Computed values

Compound	Space group	Case	Theory	Remark	Result	experimental value
manganese cobalt gallium germanide Mn6Co6Ga3Ge	R-3m	-	r²SCAN	-	modulus of rigidity (G) 71 GPa; Young's modulus 184 GPa	-
strontium nickel molybdenum oxide Sr2NiMoO6	I4/m	-	PBE0	-	calculated minimum direct band gap 4.33 eV; calculated energy gap including spin-orbit interaction 4.32 eV; crystallographic density Dx 5.84 g cm⁻³; formation energy with respect to competing phases -6 meV atom⁻¹	Sr2NiMoO6 (I4/m): band gap 2.1 eV (nanostructure, optical absorption)
nickel manganese sulfide NiMn2S4	Imma	(110)-oriented surface	RPBE	-	energy of carbon adsorption with the revised Perdew–Burke–Ernzerhof (RPBE) functional 3.02 eV	-
Mn7Sb10O18I8	P-1	-	r2SCAN+U+rVV10	-	volume per atom 21 Å3/atom	-
Mg15BaSe8S8	Fmm2	non-spin-polarized	r2SCANh	-	heat of formation -1.6 eV atom⁻¹	-
intermetallic Zr8Pd3In	P4/mmm	-	r²SCAN	-	heat of formation -0.4 eV atom⁻¹	-
Ca3SiO4Cl2	P21/c	-	DD-RSH-CAM	-	calculated excess of the smallest direct bandgap over the fundamental bandgap at the DD-RSH-CAM level 0.00 eV	-
manganese tin oxide MnSn7O16	Immm	-	r2SCANh	-	heat of formation -1.8 eV atom⁻¹	-
monoclinic As2Se3	P21/c	-	r2SCAN+D4	-	total magnetic moment per atom 0.0 μB per atom	-
cobalt palladium antimonide CoPdSb2	P-3m1	-	r²SCAN	-	modulus of rigidity (G) 52 GPa; Young's modulus 135 GPa	-
intermetallic BaIn6	I4/mmm	-	r²SCAN	-	calculated E_gap 0.0 eV	-
Hg3Te2S	Imm2	-	r2SCAN+rVV10	-	crystallographic density Dx 7.83 g cm⁻³; formation energy with respect to competing phases 29 meV atom⁻¹; cohesive energy 1.88 eV atom⁻¹; electronic DOS g(EF) 0.01 per eV per atom	-
double perovskite CaBa2TeO6	-	-	HSE	-	calculated E_gap 5.3 eV	-
Mg3P2	Ia-3	-	HSE	-	calculated E_gap 2.2 eV	band gap 1.6 eV (approximate value)
neodymium iridium silicide Nd3IrSi2	Pnma	neutral Nd vacancy	r²SCAN	4f moments left out	change in net magnetic moment per vacancy 0.00 Bohr magnetons	-
scandium indium sulfide Sc3InS6	R3	-	r2SCAN+rVV10	-	heat of formation -1.8 eV atom⁻¹	-
Zn2Mo3O8	P63mc	-	r2SCAN+U+rVV10	-	calculated minimum direct band gap 2.39 eV	smallest direct gap 1.9 eV (single crystal, photoelectrochemical photocurrent spectrum)
intermetallic W2Tc3Al	P4/mmm	(103)-oriented surface	r²SCAN	-	work function φ 4.8 eV	-
nickel aluminum ruthenium oxide NiAl7Ru8O32	P-1	-	r²SCAN	-	volume per atom 10 Å3/atom	-
intermetallic TaFe	R-3m	-	r²SCAN	-	modulus of rigidity (G) 99 GPa; Young's modulus 254 GPa	Ta0.5Fe0.5 (alloy, R-3m): Young's modulus 271 GPa (nanoindentation)
magnesium mercury vanadium sulfide Mg4Hg11VS16	Fmm2	-	r2SCAN+rVV10	-	heat of formation -0.6 eV atom⁻¹	-
intermetallic V6CoIr	Pm-3	-	r²SCAN	-	incompressibility 233 GPa	-
sodium nickel oxide Na4Ni5O10	P-1	-	r2SCAN+U	-	modulus of rigidity (G) 70 GPa; Young's modulus 175 GPa	-
YCuW2O8	P2/c	-	HSE	-	total magnetic moment per atom 0.0 μB per atom	-
Ca2Rh2As	C2/c	-	r²SCAN	-	total magnetic moment per atom 0.0 μB per atom	-
Mg2CdS3	Cc	-	r2SCAN+rVV10	-	crystallographic density Dx 3.07 g cm⁻³; formation energy with respect to competing phases 37 meV atom⁻¹; cohesive energy 3.72 eV atom⁻¹	-
CrSeCl	Pmmn	-	r2SCAN+rVV10	-	crystallographic density Dx 4.31 g cm⁻³; formation energy with respect to competing phases 21 meV atom⁻¹; cohesive energy 3.75 eV atom⁻¹	-
Bi7O5F11	C2	-	r²SCAN	-	r2SCAN-calculated ε_inf 3.95	-
PbBiO5P	P-1	-	r²SCAN	-	heat of formation -1.9 eV atom⁻¹	-
zirconium nitride Zr8N5	P-4m2	-	r²SCAN	-	crystallographic density Dx 6.82 g cm⁻³; formation energy with respect to competing phases 31 meV atom⁻¹; cohesive energy 6.87 eV atom⁻¹; electronic DOS g(EF) 0.44 per eV per atom	-
Li3AsO4	Pmn21	-	r²SCAN	-	volume per atom 10 Å3/atom	-
ordered BaZr0.75Ti0.25O3	P4/mmm	-	r2SCAN+rVV10	-	volume per atom 14 Å3/atom	-